Simulation summary

Formula, Symmetry, System, measured, Functional, Remark, Result
GeHf2O8Sn, "Pmmm, #47", "neutral antisite Ge on the Sn sublattice (Ge_Sn), calculated in a cell of 48 atoms", -, HSE, -, computed width of the largest electronic gap close to EF 3.331 eV; computed highest occupied to lowest unoccupied eigenvalue gap 3.331 eV
MgFe2O4, P2/m, "Sn substituting for Fe, 1 in 8", -, GGA-PBEsol, "doubtful: the moment doesn't fit the electron count, so bands are partly filled on this k-mesh", computed width of the largest electronic gap close to EF 0.706 eV; computed highest occupied to lowest unoccupied eigenvalue gap 0.000 eV
cubic O7V2Zr, "Pa-3, #205", "substitutional Ti on the vanadium site (Ti_V), on 1 of 8 sublattice sites", "undoped O7V2Zr (Pa-3): optical gap = 2.05 eV (ceramic, 298 K, UV-vis absorption)", SCAN0, -, computed width of the largest electronic gap close to EF 2.845 eV; net spin magnetization integrated over the cell 1 Bohr magnetons; highest spin magnetic moment among all atomic sites 0.320 Bohr magnetons
CaPS3, -, 2D form, -, HISS, -, computed width of the largest electronic gap close to EF 4.486 eV; computed highest occupied to lowest unoccupied eigenvalue gap 4.486 eV
Ag2CdS4Si, "Pmn21, #31", "substitutional Ga on the Si site (Ga_Si), on 1 of 4 sublattice sites", "undoped Ag2CdS4Si (Pmn21): band gap = 2.56 eV (powder, diffuse reflectance)", GGA-PBEsol, -, computed width of the largest electronic gap close to EF 1.055 eV; computed highest occupied to lowest unoccupied eigenvalue gap 0.000 eV
BaCu2O2 (barium copper oxide), "I41/amd, #141", "substitutional H on the O site (H_O), 12.5% H-doped", -, GGA-PBEsol, -, computed width of the largest electronic gap close to EF 1.376 eV; computed highest occupied to lowest unoccupied eigenvalue gap 0.000 eV
Ge2O8TiZr, "P2, #3", "substitutional Al on the Ge site (Al_Ge) (site 1 of 2), on 1 of 4 sublattice sites", -, r²SCAN+D3(BJ)-ATM, -, computed width of the largest electronic gap close to EF 3.087 eV; computed highest occupied to lowest unoccupied eigenvalue gap 0.000 eV
Lu3AlO6 (lutetium aluminum oxide), "R-3, #148", "neutral antisite Al on the Lu sublattice (Al_Lu), calculated in a cell of 40 atoms", -, HSE, -, computed width of the largest electronic gap close to EF 5.893 eV; computed highest occupied to lowest unoccupied eigenvalue gap 5.893 eV
AgCrP2S6, "P2/c, #13", "substitutional Hg on the Ag site (Hg_Ag), on 1 of 4 sublattice sites", "undoped AgCrP2S6 (P2/c): optical gap = 1.32 eV (300 K, absorption onset from transmission and reflection)", HSE, not the ground state, computed width of the largest electronic gap close to EF 1.668 eV; computed highest occupied to lowest unoccupied eigenvalue gap 0.000 eV; net spin magnetization integrated over the cell 11 Bohr magnetons; highest spin magnetic moment among all atomic sites 2.878 Bohr magnetons
cubic CaO3Si perovskite, "Pm-3m, #221", "substitutional Nb on the Ca site (Nb_Ca), on 1 of 8 sublattice sites", -, r²SCAN, -, computed width of the largest electronic gap close to EF 3.245 eV
NaYTl2Cl6, R-3, "neutral Y vacancy, 40-atom cell", -, HSE, -, computed width of the largest electronic gap close to EF 2.627 eV; computed highest occupied to lowest unoccupied eigenvalue gap 1.283 eV; net spin magnetization integrated over the cell 1 Bohr magnetons; highest spin magnetic moment among all atomic sites 0.282 Bohr magnetons
Pb3SnSeTe3, Pmm2, "neutral Te interstitial, 32-atom cell", -, HISS, -, computed width of the largest electronic gap close to EF 0.547 eV; computed highest occupied to lowest unoccupied eigenvalue gap 0.547 eV
ordered In0.75Al0.25As, "P-4m2, #115", -, -, HSE, -, computed width of the largest electronic gap close to EF 0.891 eV; computed highest occupied to lowest unoccupied eigenvalue gap 0.891 eV
Pb6S2Se3Te, "C2/m, #12", "substitutional P on the S site (P_S), 25% P-doped", -, mBJ, -, computed width of the largest electronic gap close to EF 0.894 eV; computed highest occupied to lowest unoccupied eigenvalue gap 0.000 eV
V2O5 (vanadium oxide), "Fdd2, #43", "substitutional N on the O site (N_O) (site 1 of 3), 3.33% N-doped", "undoped V2O5 (orthorhombic layered (Pmmn)): optical gap = 2.3 eV (single crystal, 300 K, transmission EELS)", r²SCAN50, -, computed width of the largest electronic gap close to EF 5.829 eV; computed highest occupied to lowest unoccupied eigenvalue gap 5.829 eV; net spin magnetization integrated over the cell 1 Bohr magnetons; highest spin magnetic moment among all atomic sites 0.717 Bohr magnetons
ZnSnPAs, I212121, "Se substituting for As, 1 in 8", -, r²SCAN+D3(BJ), -, computed width of the largest electronic gap close to EF 0.681 eV; computed highest occupied to lowest unoccupied eigenvalue gap 0.000 eV